First-principles data

According to r2SCAN, GaIn4Mg6Ba6Ge (P-62m, No. 189) (remark: doubtful: it relaxed to a cell whose proportions differ from the given one's by over 8%) has a bulk modulus of 28 GPa.
At the HSE06 level, a MgLiBN2(100) slab (I-4m2, No. 119) (3.8 Å thick film) shows an electron affinity of 1.86 eV.
According to PBEsol, a ZrS2(001) slab (Fd-3m, No. 227) (10.3 Å thick film) has an ionization energy of 5.86 eV. Experiment gives ZrS2 (P-3m1) an ionisation energy of 6.9 eV (single crystal, (001) face, photoemission threshold).
At the r2SCAN+SOC level, a neutral vanadium vacancy in VNbHf2N4 (Cm, No. 8) (supercell of 32 atoms) shows a density of states within about 0.4 eV of the Fermi level of 0.246 states/eV per atom.
According to EAM (force field), an AuPt(100) slab (Cmmm, No. 65) (5.6 Å thick film) has a surface energy of 1.63 J/m².
According to HISS, the (110) surface of Ir2NiGe4 (C2/m) (10.1 Å film) has a density of states within about 0.2 eV of the Fermi level of 0.291 states/eV per atom.
At the HSE06 level, Bi2AsSe (R-3m, No. 166) shows a density of states within about 0.2 eV of the Fermi level of 0.480 states/eV per atom and a mean Fermi velocity of 9.574 10⁵ m/s.
According to r2SCAN+D3(BJ), an isolated sheet of 6H-PbI2 (3 monolayers) has an electron affinity of 3.76 eV.
At the SevenNet-0 (machine-learned potential) level, Al2Tl2Li4Se3S5 (P1, No. 1) shows an energy of mixing from Li2TlAlSe4 and Li2TlAlS4 in the I-4 structure of -0.036 meV/atom.
According to HSE06, a RuTlCs2F6(110) slab (Fm-3m, No. 225) (13.0 Å thick film) has a largest spin moment on one atom of 0.743 μB.
At the LDA level, a Rb3O4F(100) slab (I4/mmm, No. 139) (10.1 Å thick film) shows a work function of 3.84 eV.
According to PBEsol, the (100) surface of Ti2TaW2Mo4 (C2/m) (6.4 Å film) has a work function of 4.33 eV.
At the PBEsol level, O substituting for N (next to 3 Hf and 3 Zr) in Hf3ZrC3N (Cm) (1 in 6) (remark: doubtful: it relaxed to a cell whose proportions differ from the given one's by over 8%) shows a substitution energy of -1.67 eV.
At the r2SCAN level, a (100) slab of TaLaGe (slab thickness of about 8 Å, indexed in the ordered cell, La atoms nearest the surface replaced with Ce) shows a work function of 3.46 eV.
At the r2SCAN level, neutral interstitial Zn in AlGa4Zn3Ca2 (P-4m2, No. 115) (supercell of 30 atoms) shows a density of states within about 0.4 eV of the Fermi level of 0.226 states/eV per atom.
At the LDA level, the (100) surface of InAl2P2Sb (Imm2) (12.3 Å film) (remark: doubtful: it includes the strain energy of another functional's geometry) shows a surface energy of 0.71 J/m².
At the PET-OMat-S (machine-learned potential) level, Ga2AuLa (Cmcm, No. 63) shows a formation energy of -0.70 eV per atom.
According to PBEsol, a neutral Si vacancy (site 6 of 12) in GeSi12C3 (P1, No. 1) (pure-element reservoirs, 32-atom supercell) (remark: doubtful: it relaxed to a cell whose proportions differ from the given one's by over 8%) has a formation energy of 1.76 eV.
At the BEEF-vdW level, a substitutional Sb impurity at the Mg site in HgCdMg2Se4 (I-42m, No. 121) (Sb doping level: 25%) (remark: doubtful: the cells may differ in a second way, such as a distortion that only some of them made, so their differences needn't come from the stated change) shows a calculated widest gap near the Fermi level of 0.486 eV.
According to PBEsol, a Ga5InN6(100) slab (C2, No. 5) (9.7 Å thick film) has a surface energy of 1.83 J/m².
At the r2SCAN+rVV10 level, beta-NiC2O4 (remark: not the ground state) shows a largest spin moment on one atom of 1.710 μB.
According to r2SCAN, a neutral P antisite on the Al site (site 1 of 2) in Al2Ga5P7 (Cm, No. 8) (supercell of 42 atoms) has a mean outward shift of the defect site's first shell of neighbours of 0.048 Å and a largest shift of a host atom of 0.242 Å.
At the HSE06 level, Bi3ZnMg3K (R3m, No. 160) shows a density of states within about 0.4 eV of the Fermi level of 0.072 states/eV per atom.
At the HSEsol level, NiSrGe2 (Cmmm, No. 65) shows a density of states within about 0.2 eV of the Fermi level of 0.366 states/eV per atom.